Benchmark for CoMoC2O4N2H8 (P21/c)

Volume: calculated: r²SCAN+rVV10 9.14 Å³/atom; DFT-r2SCAN 9.68 Å³/atom | measured: 9.64 Å³/atom (293 K, diffraction)